{"formula": "BaZrO3 (BZO)", "sg": "P63/mmc, #194", "xc": "HSE06", "atomic volume [Å³ per atom]": 15.3, "lab value": "BaZrO3 (Pm-3m): volume 14.73 Å³/atom (diffraction)"}
{"formula": "CrWPt2", "sg": "C2/m", "xc": "PBEsol+DMFT", "maximum dynamically screened moment of a d shell in the paramagnetic state [μ_B]": 1.926, "largest instantaneous d-shell magnetic moment [μ_B]": 2.715, "quasiparticle mass enhancement": 2.825}